Calculations on orthorhombic FK2O3P in Pnma ([100] axis strained uniaxially by +2.4%) with DFT-PBEsol yield a volume per atom of 16.4 Å^3/atom. When unstrained FK2O3P (Pnma) is measured, the volume is 16.29 Å³/atom (diffraction).
With DFT-PBEsol, we obtain for orthorhombic Na2O3Te in Pma2 ([100] axis strained uniaxially by -0.75%) a volume per atom of 15.7 Å^3/atom. In experiments on unstrained Na2O3Te (P21/c), the volume is 14.67 Å³/atom (diffraction).
With DFT-PBE, we obtain for cubic AgCu2Sn in F-43m a volume per atom of 16.5 Å^3/atom.
Calculations on alpha-PbO2-type GeO2 in Pbcn with rigid-ion Morse (force field) yield a volume per atom of 9.3 Å^3/atom. Experiment gives GeO2 (P42/mnm) a volume of 9.23 Å³/atom (diffraction).
With PBE+D3(BJ), we obtain for orthorhombic AlB3N4 in Imm2 a volume per atom of 9.9 Å^3/atom.
Calculations on trigonal In3NP2 in P3m1 with DFT-PBE yield a volume per atom of 22.8 Å^3/atom.
Calculations on monoclinic Mn3PtTe4 in C2/m (FM ordering) with DFT (LDA) yield a volume per atom of 20.4 Å^3/atom.
With DFT-PBE, we obtain for cubic InScSn in F-43m a volume per atom of 27.7 Å^3/atom.
With DFT-PBEsol, we obtain for rhombohedral AlGe2V in R3m (at 20 GPa) a volume per atom of 13.5 Å^3/atom.
With rVV10, we obtain for CdPbO2 in P4mm a volume per atom of 18.6 Å^3/atom.
Calculations on Co3NiSi8 in Cmmm (+2% biaxial strain in the (010) plane) with DFT-PBE yield a volume per atom of 13.1 Å^3/atom.
Calculations on trigonal Bi5SbTe6 in P3m1 (biaxially strained by +1.5% in the (0001) plane) with GFN1-xTB (tight binding) yield a volume per atom of 30.5 Å^3/atom.
Calculations on C14 TiZn2 in P63/mmc (-1.5% biaxial strain in the (0001) plane) with PET-OMat-S (machine-learned potential) yield a volume per atom of 14.9 Å^3/atom. Measurements on unstrained TiZn2 (P63/mmc) find a volume of 15.19 Å³/atom (diffraction).
Calculations on monoclinic Hf3S5Se3Zr in Pm ([100] axis strained uniaxially by +4.5%) with PET-OMAD-S+D3(BJ) (machine-learned potential) yield a volume per atom of 21.6 Å^3/atom.
With MACE-MPA-0 (machine-learned potential), we obtain for Nb2AsP in Pc (-3% biaxial strain in the (001) plane) a volume per atom of 16.0 Å^3/atom.
Calculations on tetragonal NiSi2W in P4/mmm with DFT-PBEsol yield a volume per atom of 12.6 Å^3/atom.
With DFT-PBE, we obtain for monoclinic HfN3Ti2 in C2/m (Immm-type ordering) a volume per atom of 10.4 Å^3/atom.
Calculations on tetragonal MgO2Zn in P4/mmm ([100] axis strained uniaxially by -3%) with DFT-PBE yield a volume per atom of 9.8 Å^3/atom.
Calculations on orthorhombic FeMnNi3Pd3 in Amm2 with DFT-PBEsol yield a volume per atom of 12.5 Å^3/atom.
Calculations on Sr2HfTiO6 in P4/mmm (P4/mmm order with 33% unlike pairs) with PET-OMat-S (machine-learned potential) yield a volume per atom of 13.3 Å^3/atom.
With LAK, we obtain for tetragonal CaCu2Si2 in I4/mmm (at 8 GPa) a volume per atom of 15.3 Å^3/atom. Measurements on CaCu2Si2 (I4/mmm) at ambient pressure find a volume of 16.32 Å³/atom (diffraction).
Calculations on 2H-AsGa with DFT (r2SCAN) yield a volume per atom of 22.9 Å^3/atom. Measurements on AsGa (F-43m) find a volume of 22.59 Å³/atom (diffraction).
Calculations on hexagonal MoS4V in P-6m2 (biaxially strained by +1.5% in the (0001) plane) with rev-vdW-DF2 yield a volume per atom of 17.8 Å^3/atom.
Calculations on trigonal S3SeW2 in P3m1 with rev-vdW-DF2 yield a volume per atom of 18.6 Å^3/atom.